a Rh6Ca2B(111) slab (Fm-3m) (thickness t = 4.7 Å) was studied in BEEF-vdW (remark: doubtful: it includes the strain energy of another functional's geometry), where its γ_surf equals 1.5 J/m^2.

Al3Rh2Hf3 (P-62m) was studied in rMS-RPBEl, where its DOS near E_F (about ±0.4 eV) equals 0.495 states/eV per atom.

Within DFT (PBEsol), Ag3KClF5 (Pm) is found to have a volume per atom of 18 Å3/atom.

Within DFT (r2SCAN), a film, in (001) orientation, of BiNiSe (≈9-Å-thick layer) is found to have a vacuum work function of 4.3 eV.

Ir3CoSb4P4 (P1) was studied in PET-OMat-S+D3(BJ) (machine-learned potential), where its incompressibility equals 156 GPa.

Within HSE06+D3(BJ), an ultrathin sheet of monoclinic VTe2 (2L) (remark: doubtful) is found to have a vacuum work function of 5.0 eV. In the lab, VTe2 (P-3m1) shows a work function of 4.7 eV (film, 1 layer, (001) face, 300 K, synchrotron photoemission).

a Bi3PS3(010) slab (P21/m) (thickness t = 4.1 Å) was studied in N12-SX, where its ionisation energy equals 5.5 eV.

Within WC, NbAu4 (I4/m) is found to have a DOS near E_F (about ±0.2 eV) of 0.919 states/eV per atom.

Within DFT (r2SCAN), a Co5TaTi6(001) slab (Immm) (thickness t = 12.6 Å) (remark: doubtful) is found to have a vacuum work function of 4.1 eV.

Within hybrid DFT (HSE06), a neutral H interstitial defect in NiPt6W (P4/mmm) (calculated in a cell of 32 atoms) is found to have a DOS near E_F (about ±0.4 eV) of 0.423 states/eV per atom, a near-E_F spin polarization of -14.87 %, a net magnetic moment of the simulation cell (spin only) of 4.908 μ_B and a largest on-site spin moment of 1.024 μ_B.

SnPd5 (C2/m) was studied in PET-OMat-S (machine-learned potential) (remark: without LO-TO splitting), where its highest Γ-point phonon frequency equals 198 cm⁻¹.

A Sb-for-Te substitution in Mo3WSe6Te2 (P-6m2) (1 out of 6) was studied in r2SCAN+D3(BJ)-ATM, where its substitution energy E_sub equals 1.1 eV.